Simulation summary

[rVV10] C6H8Cl2N2Ni in P2/c, monoclinic: calculated smallest direct gap = 0.657 eV
[PET-MAD-S 1.6 (machine-learned potential)] PbZnSSe in R-3m, rhombohedral: energy of formation = -0.59 eV per atom
[DFT (PBEsol)] Bi2O2Se in I4/mmm, tetragonal, +0.75% shear strain between [001] and [100]: calculated smallest direct gap = 1.436 eV
[vdW-DF3-opt1] Ca2Ni4AgBi3 in P-4m2, tetragonal: calculated band gap = 0.00 eV
[HSE06+D3] Rn in Fm-3m (remark: doubtful: two programs disagree under rVV10): volume = 77.2 Å³ per atom
[DFT (r2SCAN)] Al6PSb5 in Pmmm, orthorhombic, at 3 GPa: longest distance from P to its first shell of neighbours = 2.589 Å, change in volume = -4.682 %
[PET-OMat-S (machine-learned potential)] La8Sc2Sb2SeS3 in C2/m, monoclinic: bulk modulus = 51 GPa
[hybrid DFT (HSE06)] IrN2 in P21/c (remark: doubtful: the differences between the cells may be largely numerical noise or rounding): mean electron mass = 1.43 electron masses
[rVV10] C6H3I2NSe3 in P-1, triclinic, +3% uniaxial strain along [010]: volume = 18.2 Å³ per atom
[hybrid DFT (HSE06)] Sr2Ni3O8 in C2/m, monoclinic: energy of formation = -1.45 eV per atom
[DFT (PBEsol)] V2WFe in Fm-3m (remark: without LO-TO splitting): top optical phonon = 274 cm⁻¹
[WC] GaAg3 in P63/mmc, hexagonal: density of states within about 0.2 eV of the Fermi level = 0.298 states/eV per atom
[MS0] VSi2 in Pnma: volume = 13.5 Å³ per atom [lab value: VSi2 (P6422): volume 12.82 Å³/atom (diffraction)]
[r2SCAN+D3(BJ)] AgS2TaO7 in Cmcm, orthorhombic, +1.6% biaxial strain in the (100) plane (remark: doubtful): hole mass (harmonic mean over directions) = 4.088 m_e
[WC] Sr5PbTe6 in P-31m: calculated band gap = 1.96 eV
[DFT (PBEsol)] Lu2Pd5B4 in Fmmm, orthorhombic: energy of formation = -0.40 eV per atom
[WC] Zr5CdPb3 in P63/mcm, +1% biaxial strain in the (0001) plane: calculated band gap = 0.00 eV
[MACE-MPA-0 (machine-learned potential)] Ti5Te6Se2 in C2/m, monoclinic: lowest optical phonon at the zone centre (negative if imaginary) = 47.76 cm⁻¹
[HISS] NaHSe in P21/m, monoclinic, +1.5% shear strain between [001] and [010]: mean electron mass = 0.29 electron masses
[DFT (r2SCAN)] Cu2HgPbS2Te2 in Fmm2, orthorhombic: density = 6.684 g/cm³, mean distance to the nearest neighbour = 2.465 Å, lattice constant a = 8.353 Å, lattice constant b = 8.484 Å, lattice constant c = 11.98 Å, mean distance from the Pb site to its 4 nearest neighbours = 2.779 Å
[TASK] CsClF6 in R-3m: median energy of the optical transitions = 8.436 eV
[PET-MAD-S 1.6 (machine-learned potential)] Y2ScAlN4 in I-4m2 (remark: without LO-TO splitting): top optical phonon = 573 cm⁻¹
[vdW-DF2] ZnRhTe in F-43m, cubic, +1.2% biaxial strain in the (110) plane: calculated band gap = 0.00 eV
[MACE-MPA-0 (machine-learned potential)] Pb4TiRuO8 in Cmmm, orthorhombic (remark: without LO-TO splitting): top optical phonon = 709 cm⁻¹